{"formula": "SrAgBiSe3", "sg": "P21/m", "xc": "r²SCAN", "volume per atom [Å³/atom]": 27.6}
{"formula": "trigonal HfTiBr3Cl3", "sg": "P-31m", "case": "2 + 2 superlattice", "xc": "rev-vdW-DF2", "remark": "doubtful", "volume per atom [Å³/atom]": 27.2}
{"formula": "orthorhombic Rb2Pt3Se2S2", "sg": "Fmm2", "case": "1 + 1 superlattice", "xc": "optB88-vdW", "volume per atom [Å³/atom]": 25.7}
{"formula": "tetragonal LaCuAuGa2", "sg": "I-4m2", "xc": "PET-MAD-S 1.6 (machine-learned potential)", "volume per atom [Å³/atom]": 19.4}
{"formula": "orthorhombic Mn4Fe2Pb3Ge3", "sg": "Pmma", "case": "2 + 2 superlattice", "xc": "PBEsol", "volume per atom [Å³/atom]": 16.7}
{"formula": "tetragonal Cs2CaMgSb2", "sg": "P-4m2", "xc": "HSE06", "volume per atom [Å³/atom]": 40.1}
{"formula": "orthorhombic ZrNiGe", "sg": "Pnma", "xc": "r²SCAN", "volume per atom [Å³/atom]": 15.5}
{"formula": "HfTaSi", "sg": "Pnma", "xc": "r2SCAN+rVV10", "volume per atom [Å³/atom]": 17.4}
{"formula": "tetragonal CeSeBr", "sg": "P4/nmm", "xc": "SevenNet-l3i5 (machine-learned potential)", "volume per atom [Å³/atom]": 26.8}
{"formula": "orthorhombic SnSb", "sg": "Pmma", "case": "3 + 3 superlattice", "experiment": "SnSb (Fm-3m): volume = 28.79 Å³/atom (diffraction)", "xc": "PBEsol", "volume per atom [Å³/atom]": 27.6}
{"formula": "cubic Ni6SnSb", "sg": "Fm-3m", "case": "1 + 1 superlattice", "xc": "PET-OMat-S (machine-learned potential)", "volume per atom [Å³/atom]": 12.9}
{"formula": "trigonal KNaCu2Se2", "sg": "P-3m1", "xc": "PBEsol", "volume per atom [Å³/atom]": 21.6}